optB88-vdW run on HfSnVTe6 in P3m1 finished: mean density of states in a window of roughly ±0.2 eV centred on EF = 0.594 states/eV per atom, electron spin polarization in an energy window around EF = 43.75 %, largest on-site spin moment = 1.779 μB
GGA-PBEsol run on Ag3Au5 in I4/mmm, +2% biaxial strain in the (110) plane finished: out-of-plane strain normal to (110) = -3.166 %
PET-MAD-S 1.6 (machine-learned potential) run on InAg3 in Fm-3m finished: atomic volume = 18.5 Å³ per atom [experimental value: InAg3 (Pm-3m): volume 17.79 Å³/atom (diffraction)]
r²SCAN+rVV10 run on LiAlPI in R3m (remark: doubtful) finished: mean density of states in a window of roughly ±0.2 eV centred on EF = 0.064 states/eV per atom
r²SCAN+D3(BJ)-ATM run on ordered In0.25Ga0.75Te0.5Se0.5 in P3m1 finished: atomic volume = 28.8 Å³ per atom
GGA-PBEsol run on CrFeHgZn in P4mm, P = 8 GPa (remark: not the ground state) finished: atomic volume = 13.8 Å³ per atom
GGA-PBEsol run on TaMoSeTe3, free-standing 2D crystal, εyy = +2%, other strain components zero, y in-plane and ⊥ shortest lattice vector finished: mean density of states in a window of roughly ±0.2 eV centred on EF = 0.847 states/eV per atom, energy relative to the unstrained structure = 3.531 meV atom⁻¹, uniaxial stress (tension positive) = 1.647 N/m
Tersoff (force field) run on silicon dicarbide in P-3m1, +1% biaxial strain in (0001), no Poisson relaxation finished: energy relative to the unstrained structure = 29.94 meV atom⁻¹, average in-plane normal stress (+ tensile, − compressive) = 33.33 GPa
PET-MAD-S 1.6 (machine-learned potential) run on In3Ga5Sb8 in P3m1 finished: lowest optical phonon frequency at Γ (imaginary shown as negative) = 20.50 cm^-1
LAK run on PbWO5 in Amm2 (remark: doubtful: it includes the strain energy of another functional's geometry) finished: enthalpy of formation = -1.67 eV/atom
GW (G0W0@PBE) run on ordered Ga0.5Al0.5N in P3m1 finished: computed energy gap = 4.31 eV
GGA-PBEsol run on Fe2Pt3Ni3 in P4mm, +2% biaxial strain in (001), no Poisson relaxation finished: mean density of states in a window of roughly ±0.2 eV centred on EF = 0.925 states/eV per atom, electron spin polarization in an energy window around EF = -55.01 %, largest on-site spin moment = 3.092 μB, energy relative to the unstrained structure = 15.42 meV atom⁻¹, average in-plane normal stress (+ tensile, − compressive) = 9.540 GPa